Calculated properties

PBE+D3(BJ) run on WMoS3Se (space group P3m1), ε_[1-100] = +3%, uniaxial finished: atomic volume = 18.3 Å3/atom
HSE06@PBE run on Rb2Au2I3Cl3 (space group Fmm2) finished: theoretical Eg (direct) = 0.925 eV
PBE+D3(BJ) run on In3GaSe4 (space group P3m1) (remark: doubtful: the gap is so narrow that the bands may be inverted) finished: CBM effective mass = 0.06 m_e
r2SCAN+rVV10 run on hafnium zirconium titanium sulfide Hf2ZrTiS8 (space group P2/m), ε_[010] = +4.5%, uniaxial finished: wavenumber of the lowest-lying optical phonon at the Brillouin zone centre (negative if imaginary) = -67.44 1/cm
SevenNet-0 (machine-learned potential) run on ZrSi3Ge4 (space group P3m1) (remark: doubtful: it relaxed to a cell whose proportions differ from the given one's by over 8%) finished: formation enthalpy = 0.08 eV/atom
r²SCAN run on In4Ga3AlN8 (space group P3m1), -1.5% biaxial strain in the (11-20) plane finished: lattice constant a = 3.327 Å, unit-cell edge length c = 21.63 Å, density ρ = 6.379 g/cm³, mean NN distance = 1.998 Å, shortest Ga–X distance (X in the first shell) = 1.917 Å, maximum first-shell Ga–neighbour separation r_max = 2.024 Å
GGA-PBEsol run on tetragonal lithium indate, (001) biaxial strain, ε = +3.6% (remark: without LO-TO splitting) finished: highest optical phonon frequency at Γ = 513 1/cm
GGA-PBE run on Al3N2Sb (space group P3m1) finished: density ρ = 4.078 g/cm³, mean NN distance = 2.050 Å, lattice constant a = 3.113 Å, unit-cell edge length c = 11.19 Å, mean Sb-site bond distance (CN = 4) = 3.027 Å
GGA-PBEsol run on barium silicide (BaSi2) (space group P6/mmm) finished: lattice constant a = 4.102 Å, unit-cell edge length c = 5.014 Å, density ρ = 4.398 g/cm³, mean NN distance = 2.728 Å, shortest Ba–X distance (X in the first shell) = 3.449 Å, maximum first-shell Ba–neighbour separation r_max = 3.449 Å [experiment: a = 4.39, c = 4.83 Å (diffraction); BaSi2 (orthorhombic BaSi2 type, Pnma): density = 3.68 g/cm³]
r²SCAN run on B6N5P (space group Cm), (010)-plane biaxial strain: +2%, cell clamped out of plane finished: elastic strain energy = 14.01 meV/atom, avg. in-plane stress (+ = tension) = 15.69 GPa
GGA-PBE run on scandium bismuth aluminum oxide ScBiAl2O6 (space group R3), ε_[0001] = -1.6%, uniaxial finished: lattice constant a = 5.286 Å, unit-cell edge length c = 13.15 Å, density ρ = 6.321 g/cm³, mean NN distance = 1.970 Å, shortest Al–X distance (X in the first shell) = 1.886 Å, maximum first-shell Al–neighbour separation r_max = 1.990 Å
GGA-PBE run on hafnium zirconium boride HfZrB2 (space group P4/mmm) finished: density ρ = 8.379 g/cm³, mean NN distance = 2.433 Å, lattice constant a = 3.441 Å, unit-cell edge length c = 4.876 Å, mean B-site bond distance (CN = 6) = 2.435 Å
MACE-MPA-0 (machine-learned potential) run on barium lead hafnium oxide BaPbHf2O6 (space group P4/mmm) finished: wavenumber of the lowest-lying optical phonon at the Brillouin zone centre (negative if imaginary) = -86.68 1/cm
r²SCAN run on Ru-Co-Ni-Al compound RuCoNi2Al5 (space group Pmm2) finished: density of states N(E) averaged over approximately EF ± 0.2 eV = 0.447 states/eV per atom, spin polarisation in the vicinity of the Fermi level = -14.93 %, maximum local spin moment = 1.627 Bohr magnetons
PW91 run on Ti3Co3Ge2Si (space group P-62m) (remark: doubtful: it includes the strain energy of another functional's geometry) finished: formation enthalpy = -0.65 eV/atom
SevenNet-0 (machine-learned potential) run on SnSe, sheet, +4.8% biaxial strain in its plane (remark: without LO-TO splitting) finished: highest optical phonon frequency at Γ = 167 1/cm
LDA run on Hg2SSe (space group Amm2) (remark: doubtful: it includes the strain energy of another functional's geometry) finished: formation enthalpy = 0.00 eV/atom
LDA run on Sc2CN (space group P4/mmm) finished: formation enthalpy = -1.22 eV/atom
GGA-PBEsol run on zirconium aluminum carbide ZrAlC2 (space group P4/mmm) (remark: doubtful: it includes the strain energy of another functional's geometry) finished: formation enthalpy = 0.00 eV/atom
PET-OMAD-S (machine-learned potential) run on Au-Cu-Cd-Pb compound AuCuCd2Pb2 (space group F222), ε_[001] = -1.5%, uniaxial finished: elastic strain energy = 0.623 meV/atom, uniaxial stress σ (positive in tension) = -0.608 GPa
SevenNet-l3i5+D3(BJ) (machine-learned potential) run on Ca2AlTaO6 (space group P4/mmm) (remark: without LO-TO splitting) finished: highest optical phonon frequency at Γ = 815 1/cm
PBE+D3(BJ) run on trigonal elemental selenium (space group P3221), ε_[0001] = -2%, uniaxial finished: theoretical Eg (direct) = 0.719 eV [experiment: unstrained Se (P3221): smallest direct gap = 1.95 eV (at an unstated temperature)]
GGA-PBEsol run on tantalum gallium phosphide TaGaP (space group P-62m) finished: lattice constant a = 6.915 Å, unit-cell edge length c = 3.345 Å, density ρ = 10.13 g/cm³, mean NN distance = 2.586 Å, shortest P–X distance (X in the first shell) = 2.525 Å, maximum first-shell P–neighbour separation r_max = 2.711 Å
SCAN run on zinc-blende carborundum finished: directionally averaged hole effective mass (harmonic mean) = 0.473 m_e [experiment: hole mass = 0.45 m_e (3C)]